PBE+U run on orthorhombic TmCrO3 finished: a = 5.571 Å, cell length b = 7.597 Å, lattice parameter c = 5.244 Å [measured: a = 5.508, b = 7.505, c = 5.211 Å (powder, X-ray diffraction, on the paper's own axes)]
DFT-PBE run on GeSi2N4 in P21/m, -0.8% (001) biaxial strain finished: a = 7.751 Å, cell length b = 2.970 Å, lattice parameter c = 7.871 Å, theoretical density = 3.885 g/cm3, mean nearest-neighbour distance = 1.759 Å, shortest Ge–X distance (X in the first shell) = 1.834 Å
DFT-PBE run on NaLi2Bi3S6 in C2/m finished: a = 6.965 Å, cell length b = 12.04 Å, lattice parameter c = 6.907 Å, theoretical density = 5.214 g/cm3, mean nearest-neighbour distance = 2.776 Å, lattice angle β of the conventional cell = 109.7 deg
DFT-PBE run on CSiO4 in I-4 finished: a = 4.435 Å, lattice parameter c = 6.609 Å, theoretical density = 2.659 g/cm3, mean nearest-neighbour distance = 1.436 Å
rev-vdW-DF2 run on NbPI in P-6m2, at 0.5 GPa finished: a = 3.709 Å, lattice parameter c = 12.52 Å, theoretical density = 5.583 g/cm3, mean nearest-neighbour distance = 2.653 Å, shortest I–X distance (X in the first shell) = 2.882 Å, d_max from I to its first coordination shell = 2.882 Å
DFT-PBEsol run on Ti2SiGe3 in C222, +2% biaxial strain in the (001) plane finished: a = 5.030 Å, cell length b = 8.616 Å, lattice parameter c = 8.611 Å, theoretical density = 6.082 g/cm3, mean nearest-neighbour distance = 2.577 Å, shortest Ge–X distance (X in the first shell) = 2.570 Å
DFT-PBE run on Sc3V3Bi2 in Amm2 (remark: doubtful) finished: a = 4.884 Å, cell length b = 6.223 Å, lattice parameter c = 10.53 Å, theoretical density = 7.321 g/cm3, mean nearest-neighbour distance = 2.763 Å, shortest Sc–X distance (X in the first shell) = 2.927 Å
rev-vdW-DF2 run on CuSnO2 in P4mm, -0.5% biaxial strain in the (001) plane finished: a = 3.808 Å, lattice parameter c = 4.406 Å, theoretical density = 5.567 g/cm3, mean nearest-neighbour distance = 2.019 Å, shortest Cu–X distance (X in the first shell) = 1.940 Å, d_max from Cu to its first coordination shell = 1.940 Å